Computed values

Task: estimate the LDA result for MnPtNi6 [Pmm2] (remark: doubtful: it includes the strain energy of another functional's geometry).
Answer: heat of formation -0.01 eV per atom

Task: estimate the rev-vdW-DF2 result for SiC [P3m1].
Answer: average DOS within approximately ±0.2 eV of the Fermi level 0.260 states/eV per atom

Q: What does LDA give for Ge3Sn [P-4m2] (+2% biaxial strain in the (100) plane)?
A: The atomic volume is 26.1 Å³ per atom.

Q: What does PBE+D3(BJ) give for ordered In0.25Ga0.75Te0.25Se0.75 [P3m1]?
A: The atomic volume is 26.9 Å³ per atom.

Task: estimate the LDA (VWN) result for InVTe4 [P-6m2] (ferromagnetic configuration).
Answer: magnetization M 0.00 μB/atom

As measured, Sb2O3 (Fd-3m) has a density of 5.5837 g/cm³ (senarmontite, cubic, 299 K, X-ray density) and a = 11.15 Å (alpha, cubic senarmontite, 300 K, powder neutron diffraction).
Q: What does r2SCAN+D3(BJ) give for α-Sb2O3?
A: The density is 5.727 g/cm^3, the average nearest-neighbor distance is 1.987 Å, the cell length a is 11.06 Å and the average Sb-site bond length (3 nearest neighbors) is 1.987 Å.

Task: estimate the Stillinger-Weber (force field) result for ordered Hg0.5Zn0.5S [P3m1].
Answer: G_Hill 28.08 GPa, Hill-averaged Young's modulus 76.04 GPa, C11 130.3 GPa, C12 67.34 GPa, C13 63.87 GPa and C33 130.1 GPa

Q: What does PBE+D3(BJ) give for ordered Cd0.5Zn0.5Te [R3m]?
A: The atomic volume is 31.2 Å³ per atom.

Q: What does PBE+D3(BJ) give for B3 ZnO (ε_[111] = +1.6%, uniaxial)?
A: The total energy per atom referenced to zero strain is 1.483 meV per atom and the uniaxial stress (tension positive) is 2.607 GPa.

In experiments on Lu2O3 (Ia-3), the highest zone-centre phonon is 612 cm⁻¹ (Raman).
Q: What does revPBE give for Lu2O3 [P-3m1] (remark: without LO-TO splitting)?
A: The ω_max(Γ) is 503 cm⁻¹.

Task: estimate the SCAN result for Na2PbO2 [C2/c].
Answer: electron effective mass 0.68 mₑ

Q: What does PET-MAD-S 1.6 (machine-learned potential) give for ordered Hf0.5Ti0.5C [P4/mmm]?
A: The atomic volume is 11.4 Å³ per atom.

Q: What does GGA-PBEsol give for Cs2RbAsBr6 [Fm-3m] (+1.5% biaxial strain in the (001) plane)?
A: The electron effective mass is 0.47 mₑ.

Q: What does r²SCAN give for CsTe2Se6 [R-3m]?
A: The calculated band gap E_g is 0.00 eV.

Q: What does GGA-PBE give for MoSiC2 [P3m1]?
A: The atomic volume is 11.6 Å³ per atom.

Task: estimate the GGA-PBEsol result for ordered CdS0.375Te0.625 [P3m1] (ε_[0001] = +1%, uniaxial).
Answer: cell length a 4.401 Å, cell length c 29.21 Å, density 5.536 g/cm^3, average nearest-neighbor distance 2.654 Å, minimum first-shell distance around Te 2.770 Å and longest Te–neighbour distance in the first coordination sphere 2.831 Å

Q: What does GGA-PBEsol give for RbSb2 [Fd-3m]?
A: The atomic volume is 32.4 Å³ per atom.

Q: What does PW91 give for ordered In0.5Ga0.5N [P3m1]?
A: The atomic volume is 14.2 Å³ per atom.

Q: What does GGA-PBE give for PbZnTe2 [I4/mcm]?
A: The atomic volume is 29.0 Å³ per atom.

Q: What does GGA-PBEsol give for ScHf2TaO8 [I-4] (+1% biaxial strain in the (001) plane)?
A: The lattice strain perpendicular to the (001) planes is -0.490 %.

Q: What does MACE-MPA-0 (machine-learned potential) give for PdNiSi2 [P21/m] (biaxial ε_∥ = -1%, (001) plane)?
A: The atomic volume is 13.3 Å³ per atom.

Task: estimate the PBEsol+U result for a freestanding sheet of CdH2O2.
Answer: valence band maximum below the vacuum level 4.31 eV

Q: What does LDA give for a freestanding sheet of BiSbSeTe2?
A: The in-plane ⟨Y_2D⟩ is 60.30 N/m.

Task: estimate the r²SCAN result for Ga6InSb7 [R3m] (remark: doubtful: it includes the strain energy of another functional's geometry).
Answer: heat of formation -0.21 eV per atom

Q: What does SevenNet-l3i5 (machine-learned potential) give for Pb4Sn2P2O13 [Imm2] (remark: without LO-TO splitting)?
A: The ω_max(Γ) is 738 cm⁻¹.

Task: estimate the r²SCAN result for Pb2ScSbO6 [Amm2].
Answer: heat of formation -1.99 eV per atom

Q: What does GGA-PBEsol give for CsCl-type ScAl (biaxial ε_∥ = -1%, (001) plane)?
A: The minimum optical phonon frequency ω_min at the Γ point (imaginary modes negative) is 291.8 cm⁻¹.

Q: What does PBE+U give for Mn2FeTa2O8 [C2/c]?
A: The calculated band gap on the k-point mesh, which may exceed the true gap (0 if below 0.1 eV) is 3.01 eV.

Q: What does GGA-PBE give for TaVSe5 [I4mm]?
A: The atomic volume is 37.5 Å³ per atom.

Q: What does PBE+U give for Ag3VIrO5 [P1]?
A: The atomic volume is 13.7 Å³ per atom.

Task: estimate the r2SCAN+rVV10 result for ZrTi3Si3Ge [Pm] (+2.4% biaxial strain in the (001) plane, other dimensions held).
Answer: average DOS within approximately ±0.2 eV of the Fermi level 0.291 states/eV per atom

Q: What does vdW-DF-C09 give for NaAgO2 [C2/m] (+1.5% shear strain between [010] and [100])?
A: The minimum optical phonon frequency ω_min at the Γ point (imaginary modes negative) is 160.9 cm⁻¹.